{"formula": "LiSbTe₂", "sg": "R-3m, No. 166", "xc": "DFT (PBE)", "computed bandgap [eV]": 0.72}
{"formula": "ZrMo₃S₈", "sg": "Pmm2, No. 25", "case": "+2.4% (010) biaxial strain, out-of-plane dimension fixed", "xc": "rev-vdW-DF2", "computed bandgap [eV]": 0.00}
{"formula": "ScGe₂SbTe₅", "sg": "P3m1, No. 156", "case": "-1% biaxial strain parallel to (0001)", "xc": "rev-vdW-DF2", "computed bandgap [eV]": 0.37}
{"formula": "MgSnZn₂O₄", "sg": "P-42m, No. 111", "case": "[001] axis strained uniaxially by +1.6%", "xc": "HSE06@PBE", "remark": "doubtful: the step to a band edge, which was taken from another method's bands, may not hold here", "computed bandgap [eV]": 1.46}
{"formula": "spinel CdIn₂O₄", "sg": "Fd-3m, No. 227", "xc": "HSE06@PBE", "computed bandgap [eV]": 2.26}
{"formula": "RbK₅Br₆", "sg": "C2/m, No. 12", "xc": "DFT (PBEsol)", "computed bandgap [eV]": 4.33}
{"formula": "HgZnTe₂", "sg": "P3m1, No. 156", "xc": "WC", "computed bandgap [eV]": 0.00}
{"formula": "W₂MoSi₆", "sg": "Fmmm, No. 69", "case": "[010] axis strained uniaxially by +0.8%", "xc": "DFT (PBE)", "computed bandgap [eV]": 0.00}
{"formula": "KNaO", "sg": "F-43m", "xc": "GW (G0W0 from PBE)", "computed bandgap [eV]": 3.06}
{"formula": "GaB₂As₂P", "sg": "Amm2, No. 38", "xc": "rVV10", "remark": "doubtful: the gap is so narrow that the bands may be crossed or inverted", "computed bandgap [eV]": 0.12}
{"formula": "In2GaAlP4", "sg": "R3m", "case": "at 3 GPa", "xc": "r2SCANh", "computed bandgap [eV]": 1.91, "lab value": "Al0.25Ga0.25In0.5P (alloy, F-43m) at ambient pressure: band gap 2.25 eV (disordered alloy, at direct-indirect crossover composition)"}
{"formula": "HfSn₃O₈", "sg": "R-3m, No. 166", "xc": "DFT (PBE)", "computed bandgap [eV]": 1.89}
{"formula": "Ag2Al3", "sg": "P-3m1", "case": "-3% uniaxial strain along [0001]", "xc": "r2SCAN+D4", "computed bandgap [eV]": 0.00}
{"formula": "BiSbS3", "sg": "R3m", "case": "+3% uniaxial strain along [1-100]", "xc": "vdW-DF-cx", "computed bandgap [eV]": 0.15}
{"formula": "LaLi", "sg": "Pm-3m, No. 221", "case": "using the LaMg cell parameters", "xc": "DFT (PBEsol)", "computed bandgap [eV]": 0.00}
{"formula": "AgPt₃", "sg": "Pm-3m, No. 221", "case": "using the AgAl₃ cell parameters", "xc": "DFT-LDA", "computed bandgap [eV]": 0.00}
{"formula": "Y3InGa3AlN8", "sg": "Pm", "case": "+1% uniaxial strain along [001]", "xc": "HSE06@PBE", "computed bandgap [eV]": 2.17}
{"formula": "FeTeSe", "sg": "Pmn21", "case": "+1.5% uniaxial strain along [010], other dimensions held", "xc": "DFT (PBE)", "computed bandgap [eV]": 0.17}
{"formula": "TaNbO₅", "sg": "Pm, No. 6", "xc": "HSE06@PBE", "computed bandgap [eV]": 3.60}
{"formula": "YI3", "sg": "C2/m", "xc": "DFT-LDA", "computed bandgap [eV]": 2.20}
{"formula": "LaAgO₂", "sg": "R-3m, No. 166", "xc": "PBE+D3", "computed bandgap [eV]": 2.79}
{"formula": "InGaTe₂", "sg": "P6₃mc, No. 186", "xc": "HSE06@PBE", "computed bandgap [eV]": 0.59}
{"formula": "La₂TeO₆", "sg": "R-3, No. 148", "xc": "DFT (PBEsol)", "computed bandgap [eV]": 3.65, "lab value": "La2TeO6 (P212121): band gap 4.3 eV (powder, diffuse reflectance)"}
{"formula": "WMo₃S₈", "sg": "Imm2, No. 44", "case": "-1% biaxial strain parallel to (010)", "xc": "vdW-DF-C09", "computed bandgap [eV]": 0.78}
{"formula": "V₈CN", "sg": "P4/mmm, No. 123", "case": "at p = 9 GPa", "xc": "r2SCAN meta-GGA", "computed bandgap [eV]": 0.00}
{"formula": "SnSSe", "sg": "Pc, No. 7", "xc": "DFT (PBEsol)", "computed bandgap [eV]": 1.21, "lab value": "SnSSe (alloy, P-3m1): band gap 1.59 eV (nanostructure, diffuse reflectance)"}
{"formula": "HfZr₃O₈", "sg": "Pmm2, No. 25", "case": "+1.5% (010) biaxial strain, out-of-plane dimension fixed", "xc": "AM05", "computed bandgap [eV]": 3.97}
{"formula": "AgInSe2", "sg": "R-3m", "xc": "DFT (PBE)", "computed bandgap [eV]": 0.00, "lab value": "AgInSe2 (chalcopyrite, I-42d): band gap 1.24 eV (direct)"}
{"formula": "Ge₂Si", "sg": "P3m1, No. 156", "xc": "rSCAN", "computed bandgap [eV]": 0.86}
{"formula": "RuRhCo₂", "sg": "P3m1, No. 156", "xc": "PW91", "computed bandgap [eV]": 0.00}
{"formula": "InGaS2", "case": "sheet, +3% biaxial strain in its plane", "xc": "DFT (PBEsol)", "computed bandgap [eV]": 1.45}
{"formula": "CrPtO₂", "sg": "C2/m, No. 12", "case": "+1% biaxial strain parallel to (010)", "xc": "DFT (PBEsol)", "computed bandgap [eV]": 0.00}